Simulation summary

Compound; Symmetry; Case; Method; Remark; Result; measured
ZnSeCl; P2_1/m; -; LDA; -; enthalpy of formation -0.8 eV atom⁻¹; -
Ga5PAs4; R3m; +1% biaxial strain in the (0001) plane; PBEsol; -; volume 22 Å³ per atom; -
ordered Sn0.125Si0.875; Pm; -; PBE0@PBE; -; calculated E_gap 1.3 eV; -
Sn3Pb3C4Ge2; P3m1; -; r²SCAN+rVV10; -; "crystallographic density Dx 7.588 g cm⁻³; average nearest-neighbor distance 2.291 Å; a 3.660 Å; lattice parameter c 22.09 Å; mean radius of the first coordination shell around the lead site 2.278 Å"; -
Hf3TiN4; Pm-3m; -; LDA; -; D(E) averaged from about 0.2 eV below to about 0.2 eV above EF 0.369 states/eV per atom; -
InGa2As2Sb; P3m1; -; PBE; -; enthalpy of formation -0.2 eV atom⁻¹; -
ordered Hf0.75Zr0.25S2; C2/m; -; rev-vdW-DF2; doubtful; effective mass of electrons 0.56 m_e; -
ordered In0.25Al0.75As; Amm2; biaxial ε∥ = -1%, (010) plane; r²SCAN; -; volume 24 Å³ per atom; -
GaGe (gallium germanide); P6_3mc; -; PBEsol; -; enthalpy of formation 0.2 eV atom⁻¹; -
Ta2Si4C5; R-3m; under an applied pressure of 4.5 GPa; rVV10; -; ΔV/V -2.533 %; -
Nb-Mo compound NbMo2; P-3m1; -; PBEsol; -; "D(E) averaged from about 0.2 eV below to about 0.2 eV above EF 0.536 states/eV per atom; Hill-averaged shear modulus GH 104.5 GPa; Young's modulus (Voigt–Reuss–Hill average) 275.0 GPa; elastic modulus C11 386.5 GPa; elastic modulus C12 173.1 GPa; elastic modulus C13 194.3 GPa"; -
ZrS2; P-3m1; at 3 GPa; LDA; -; "elastic modulus C44 25.09 GPa; VRH Poisson's ratio 0.238"; -
anatase HfO2; I4_1/amd; -; PBE0+D3(BJ)-ATM; -; calculated smallest direct gap 7.192 eV; HfO2 (monoclinic, P21/c): smallest direct gap = 5.61 eV (powder, 300 K, diffuse reflectance)
LaSO; Cmce; ε_[100] = +1.5%, uniaxial; r²SCAN; -; min. optical phonon freq. at Γ (imag. as negative) 100.5 cm-1; -
MgCNi3; Pm-3m; biaxial ε∥ = -0.8%, (001) plane; PBEsol; -; "crystallographic density Dx 6.634 g cm⁻³; average nearest-neighbor distance 2.032 Å; shortest Ni–neighbor distance in the first coordination shell 1.872 Å; d_max from Ni to its first coordination shell 1.897 Å; lattice strain Δd/d0 of the (001) planes 0.519 %"; -
Co-In compound CoIn2; C2/c; -; PBEsol; doubtful; D(E) averaged from about 0.4 eV below to about 0.4 eV above EF 0.832 states/eV per atom; -
cubic LaCoO3; -; -; PBEsol; -; "a 3.777 Å; crystallographic density Dx 7.575 g cm⁻³; average nearest-neighbor distance 2.045 Å; shortest Co–neighbor distance in the first coordination shell 1.889 Å; d_max from Co to its first coordination shell 1.889 Å"; "a = 3.82 Å (diffraction); LaCoO3 (R-3c): density = 7280 kg/m³ (298 K, theoretical density from lattice constants)"
BiSb7; R3m; -; r²SCAN+D3(BJ); without LO-TO splitting; highest phonon wavenumber at q = 0 (without LO–TO splitting) 157 cm-1; -
ordered Ga0.5Al0.5Sb; Cm; biaxial ε∥ = +2%, (001) plane; LDA; -; D(E) averaged from about 0.2 eV below to about 0.2 eV above EF 0.408 states/eV per atom; -
ordered Hf0.5Zr0.5O2; Pmmn; -; PBE0; -; calculated smallest direct gap 6.593 eV; -
Ti2PN; P4/mmm; -; MACE-MPA-0 (machine-learned potential); -; volume 12 Å³ per atom; -
ordered GeSe0.5Te0.5; -; two-dimensional (2D) nanosheet, ΔL/L0 = +2% along the in-plane direction orthogonal to a shortest lattice vector, other dimensions clamped; r²SCAN+rVV10; -; VBM depth below vacuum 4.4 eV; -
Ca-Y compound CaY; Pm-3m; -; PBE; -; K0 28 GPa; -
SiGe2N4; P21/m; +1.5% biaxial strain in the (001) plane; GLLB-SC; -; calculated E_gap 4.4 eV; -